Calculated properties

| formula | space group | case | method | remark | result | measured |
|---|---|---|---|---|---|---|
| ScBrI2 | P21/m | - | r2SCAN+D3(BJ) | - | formation energy -1.76 eV per atom | - |
| In₅P₄Sb | Imm2, No. 44 | - | r2SCANh | - | theoretical band gap 0.74 eV | - |
| AgAl₅ | C2/m, No. 12 | - | optPBE-vdW | - | volume 16.9 Å³ per atom | - |
| VTl₂F₄ | I4/mmm, No. 139 | +2.4% biaxial strain parallel to (001) | DFT (PBEsol) | - | lowest optical phonon at the zone centre (negative if imaginary) 31.06 cm⁻¹ | - |
| HfIrPdIn | F4̄3m, No. 216 | - | r2SCAN meta-GGA | - | formation energy -0.73 eV per atom | - |
| ZnCo2Ga | Fm-3m | - | MACE-MPA-0 (machine-learned potential) | - | lowest optical phonon at the zone centre (negative if imaginary) 180.8 cm⁻¹ | - |
| TaNiGe | P6₃mc, No. 186 | - | MS-B86bl | - | density of states within about 0.2 eV of the Fermi level 0.466 states/eV per atom | - |
| Ta₄NiAl | I422, No. 97 | - | DFT (PBEsol) | - | formation energy -0.17 eV per atom | - |
| LaCo₂B₂ | I4/mmm, No. 139 | under 12 GPa | optB88-vdW | - | volume 12.4 Å³ per atom | - |
| zinc oxide | P3m1, No. 156 | -1.2% biaxial strain parallel to (0001) | GW (G0W0@HSE06) | - | theoretical smallest direct gap 2.982 eV | unstrained ZnO (hexagonal, P63mc): band gap = 3.3 eV |
| CsAuHgTe₂ | Cmme, No. 67 | - | r2SCAN meta-GGA | without LO-TO splitting | highest zone-center phonon frequency 193 cm⁻¹ | - |
| Sr2CuInO3Se | P4/nmm | on the lattice of Sr2CuInO3S | HSE06 hybrid DFT | without LO-TO splitting | highest zone-center phonon frequency 657 cm⁻¹ | - |
| rhombohedral Ba₂BiTaO₆ | - | +2% biaxial strain parallel to (101̄0) | r2SCAN meta-GGA | - | lattice constant c 15.01 Å; density 7.886 g/cm³; mean distance to the nearest neighbour 2.183 Å; shortest distance from O to its first shell of neighbours 1.994 Å; longest distance from O to its first shell of neighbours 2.008 Å; strain normal to the (10-10) plane -2.425 % | - |
| BaCuSn | P4/nmm, No. 129 | - | HSE06 hybrid DFT | - | density of states within about 0.2 eV of the Fermi level 0.532 states/eV per atom; shear modulus (Hill average) 20.27 GPa; Young's modulus (Hill average) 50.41 GPa; elastic constant C11 80.15 GPa; elastic constant C12 16.12 GPa; elastic constant C13 17.87 GPa | - |
| Ca₂AuBi | Fm3̄m, No. 225 | - | PET-OMAD-S (machine-learned potential) | - | longitudinal speed of sound in a polycrystal 3.188 km/s; transverse speed of sound in a polycrystal 1.778 km/s; elastic Debye temperature 198.5 K | - |
| In₃Al₂As₃Sb₂ | R3m, No. 160 | +3% biaxial strain parallel to (101̄0) | r2SCAN meta-GGA | without LO-TO splitting | highest zone-center phonon frequency 338 cm⁻¹ | - |
| NaHBrI | Pm, No. 6 | - | r2SCAN meta-GGA | without LO-TO splitting | highest zone-center phonon frequency 1814 cm⁻¹ | - |
| TaPt | Pmma, No. 51 | - | DFT-LDA | - | formation energy -0.65 eV per atom | - |
| AgZn₃InSe₅ | P1, No. 1 | - | r2SCAN meta-GGA | - | lowest optical phonon at the zone centre (negative if imaginary) 37.01 cm⁻¹ | - |
| Ga₂TeSe | R3m, No. 160 | +3% biaxial strain parallel to (0001) | r2SCAN+D3(BJ) | - | theoretical band gap 0.49 eV | GaTe0.5Se0.5 (alloy, monoclinic, C2/m): band gap = 1.8 eV (nanostructure, photoluminescence) |
| WRuCu₂ | Amm2, No. 38 | - | PET-OMat-S (machine-learned potential) | - | bulk modulus 218 GPa | - |
| alpha-zirconium monosilicide | - | - | PET-OMAD-S (machine-learned potential) | - | elastic Debye temperature 505.5 K | - |
| Pb₃Sn₂SeTe₄ | R3̄m, No. 166 | - | HSE06 hybrid DFT | - | lattice constant a 4.512 Å; lattice constant c 55.31 Å; density 7.398 g/cm³; mean distance to the nearest neighbour 3.164 Å; shortest distance from Se to its first shell of neighbours 3.111 Å; longest distance from Se to its first shell of neighbours 3.111 Å | - |
| Nb2Ga | I4/mmm | - | r2SCAN-L | - | volume 17.2 Å³ per atom | - |